Simulation summary

compound, symmetry, case, theory, remark, result, expt.
CI5NS2, No. 2, -, HSE06+D3, doubtful: two programs disagree under rev-vdW-DF2, lattice constant a 8.580 Å; lattice constant b 8.876 Å, -
C5H13Cl3N2Zn, No. 4, at 8 GPa, PET-MAD-S 1.6+D3(BJ) (machine-learned potential), -, volume 8 Å³/atom, "C5H13Cl3N2Zn (P21) at ambient pressure: volume 11.21 Å³/atom (293 K, diffraction)"
Ti2Si2O7, No. 12, uniaxial [010] strain of +1.5%, PBEsol+DMFT, -, calculated band gap 0.7 eV, -
YLuCl2Br4, No. 5, -, SevenNet-l3i5+D3(BJ) (machine-learned potential), -, volume 32 Å³/atom, -